Computed values

LuOBiS$_2$ (space group P4/nmm) (using the LaOBiS$_2$ cell parameters) was studied in PBE, where its calculated smallest direct gap equals 0.858 eV.
Experiment gives GaAs (F-43m) a band gap of 1.42 eV (zincblende, 298 K). Within WC, zincblende GaAs is found to have a calculated smallest direct gap of 0.357 eV.
Ge2Sc2Te5 (space group P-3m1) (-2.4% biaxial strain in the (0001) plane) was studied in PBE, where its calculated smallest direct gap equals 0.865 eV.
GeSiS4 (space group I-4) was studied in PBE, where its calculated smallest direct gap equals 2.617 eV.
Within HSE06, K$_4$CuAgP$_2$ (space group C2/m) is found to have a calculated smallest direct gap of 1.827 eV.
Sr2TiSnO6 (space group I4/m) was studied in PBE, where its calculated smallest direct gap equals 3.127 eV.
As measured, Mg2SiO4 (forsterite, Pnma) has a band gap of 8.7 eV (300 K, normal-incidence specular reflectance). Within PBEsol, spinel Mg$_2$SiO$_4$ is found to have a calculated smallest direct gap of 4.934 eV.
Within PBE0@PBE, ZrSn$_3$S$_8$ (space group C2/m) is found to have a calculated smallest direct gap of 2.235 eV.
Experimentally, Nb2O5 (orthorhombic T-phase, Pbam) has a band gap of 3.42 eV (powder, UV-vis spectroscopy). Within PBEsol, Nb$_2$O$_5$ (space group Cmmm) is found to have a calculated smallest direct gap of 2.182 eV.
rhombohedral Sb₂SSeTe (space group R3m, no. 160) (+1.5% (0001) biaxial strain) was studied in GW (G₀W₀@PBE), where its calculated smallest direct gap equals 0.549 eV.
YAlGa$_4$N$_6$ (space group Cm) was studied in PBE0@PBE, where its calculated smallest direct gap equals 3.954 eV.
Sr$_2$HfSnO$_6$ (space group P4/m) ((001) in-plane biaxial strain of +2%, no out-of-plane cell relaxation) was studied in HSE06@PBE, where its calculated smallest direct gap equals 5.333 eV.
Zr$_3$SiO$_8$ (space group Pmmm) (using the Zr$_3$TiO$_8$ cell parameters) was studied in GLLB-SC, where its calculated smallest direct gap equals 3.816 eV.
Within HSE06@PBE, Al$_3$PAs$_2$ (space group P3m1) ((0001)-plane biaxial strain: +1%) is found to have a calculated smallest direct gap of 2.832 eV.
Within PBE, ScAlO$_3$ (space group R3c) ((0001) in-plane biaxial strain of +3%, no out-of-plane cell relaxation) is found to have a calculated smallest direct gap of 4.522 eV.
Within HSE06@PBE, ordered Si$_{0.5}$Ge$_{0.5}$ (space group P3m1) (uniaxial strain ∥ [1$\bar{1}$00]: -0.5%) is found to have a calculated smallest direct gap of 1.178 eV.
SnGe$_2$O$_6$ (space group C222) was studied in HSE06@PBE, where its calculated smallest direct gap equals 4.558 eV.
Within GFN1-xTB (tight binding), ordered W$_{0.75}$Mo$_{0.25}$Se$_2$ (space group Imm2) ((010)-plane biaxial strain: +1%) is found to have a calculated smallest direct gap of 1.512 eV.
Within HSE06@PBE, ordered GaSe$_{0.25}$S$_{0.75}$ (space group P3m1) is found to have a calculated smallest direct gap of 2.153 eV.
Measurements on unstrained FeSi (P213) find a smallest direct gap of 0.08 eV (single crystal, 4.2 K, infrared reflectivity and THz spectroscopy). epsilon-FeSi (ε = -3% along [001], all other strain components zero) was studied in HSEsol (remark: doubtful: the step to a band edge, which was taken from another method's bands, may not hold here), where its calculated smallest direct gap equals 1.282 eV.
KLaNBr (space group R3m) was studied in HSE06, where its calculated smallest direct gap equals 3.639 eV.
Mg$_3$Zn$_3$S$_5$Se (space group P3m1) (uniaxial strain ∥ [11$\bar{2}$0]: -1.5%) was studied in PBE, where its calculated smallest direct gap equals 1.677 eV.
In the lab, unstrained SiC (3C, F-43m) shows a smallest direct gap of 6.0 eV (298 K). Within PBEsol+D3, 4H-SiC (space group P6$_3$mc) ((0001)-plane biaxial strain: -1.5%) is found to have a calculated smallest direct gap of 3.174 eV.
A sheet of Sb2Se3 (+4% uniaxial strain along a shortest lattice vector) was studied in PBEsol, where its calculated smallest direct gap equals 0.613 eV.
Within HSE06@PBE, AlBN$_2$ (space group P3m1) ((0001)-plane biaxial strain: +1.5%) is found to have a calculated smallest direct gap of 6.293 eV.
Experimentally, InGaO3 (C2/m) has a band gap of 3.3 eV (β-Ga2O3 type, approximate). Within LDA, InGaO$_3$ (space group C2/m) is found to have a calculated smallest direct gap of 1.305 eV.
cubic CsPbF$_3$ ((001) in-plane biaxial strain of +2%, no out-of-plane cell relaxation) was studied in PBE, where its calculated smallest direct gap equals 2.980 eV.
Measurements on BaTiO3 (Pm-3m) find a band gap of 3.41 eV (thermal gap from high-temperature equilibrium conductivity (above 600 C), conductivity minimum vs PO2). cubic BaTiO$_3$ was studied in LDA, where its calculated smallest direct gap equals 1.827 eV.
Cd$_5$ZnSe$_6$ (space group C2/m) was studied in HSE06+D3(BJ), where its calculated smallest direct gap equals 0.886 eV.
Within HSE06@PBE, ZrSi$_2$O$_6$ (space group C222) ((100)-plane biaxial strain: -1.5%) is found to have a calculated smallest direct gap of 7.022 eV.
Within HSE06, Sc$_2$ZrHfO$_7$ (space group Cmc2$_1$) is found to have a calculated smallest direct gap of 4.848 eV.
Ge2SiN4 (space group Cc) (-1.5% biaxial strain in the (001) plane) was studied in B3LYP, where its calculated smallest direct gap equals 4.654 eV.